Calculated properties

Task: estimate the HSE result for CrF$_{5}$K$_{2}$O (space group Cmcm).
Answer: calculated widest gap near the Fermi level 4.111 eV, calculated gap between filled and empty levels 4.111 eV and largest spin moment on one atom 0.991 μB

Task: estimate the r²SCAN result for a neutral Na vacancy in RbNaO (space group P4/nmm) (24-atom cell).
Answer: calculated widest gap near the Fermi level 2.916 eV and calculated gap between filled and empty levels 0.000 eV

Q: What does HSE give for a S-for-O substitution (site 2 of 4) in Ga$_{2}$GeO$_{5}$ (space group Pnnm) (1 in 20)?
A: The calculated widest gap near the Fermi level is 3.698 eV and the calculated gap between filled and empty levels is 3.698 eV.

Q: What does HSE give for neutral H at an interstitial site in eldfellite (FeNaO$_{8}$S$_{2}$) (36-atom cell) (remark: not the ground state)?
A: The calculated widest gap near the Fermi level is 2.483 eV, the calculated gap between filled and empty levels is 0.176 eV, the net spin moment of the cell is 14 μB and the largest spin moment on one atom is 4.174 μB.

Q: What does B3PW91 give for sulphotsumoite (Bi$_{3}$STe$_{2}$) (remark: doubtful)?
A: The calculated widest gap near the Fermi level is 0.232 eV and the calculated gap between filled and empty levels is 0.232 eV.

Task: estimate the GGA-PBEsol result for a vanadium-for-Ge substitution in GeO$_{2}$ (space group I4/m) (12.5% V).
Answer: calculated widest gap near the Fermi level 1.664 eV and calculated gap between filled and empty levels 0.098 eV
In experiments on undoped GeO2 (rutile, P42/mnm), the optical gap is 5.35 eV (direct-allowed transition).

Task: estimate the HSE result for AgHfS$_{4}$Y (space group Imma).
Answer: calculated widest gap near the Fermi level 1.667 eV and calculated gap between filled and empty levels 1.667 eV

Task: estimate the HSE result for the neutral Al vacancy (site 2 of 2) in Al$_{3}$As$_{4}$Ga (space group I$\bar{4}$2m) (32-atom cell) (remark: doubtful).
Answer: calculated widest gap near the Fermi level 1.481 eV
In the lab, undoped Ga0.25Al0.75As (alloy, F-43m) shows a band gap of 2.0 eV (300 K, indirect, Schottky barrier photoresponse).

Task: estimate the HISS result for Ba2YO3F (space group P4/nmm).
Answer: calculated widest gap near the Fermi level 5.648 eV and calculated gap between filled and empty levels 5.648 eV

Q: What does GGA-PBEsol give for a S-for-Br substitution in zinc-blende BrLi (1 in 27)?
A: The calculated widest gap near the Fermi level is 4.251 eV and the calculated gap between filled and empty levels is 0.000 eV.
In experiments on undoped BrLi (Fm-3m), the band gap is 7.6 eV.

Q: What does HSE give for FeO$_{6}$RuSr (space group P312)?
A: The calculated widest gap near the Fermi level is 1.715 eV, the calculated gap between filled and empty levels is 1.715 eV and the largest spin moment on one atom is 2.814 μB.

Q: What does r²SCAN give for a neutral Cs interstitial in Cs2As3 (space group Fmmm) (30-atom cell)?
A: The calculated widest gap near the Fermi level is 0.644 eV and the calculated gap between filled and empty levels is 0.000 eV.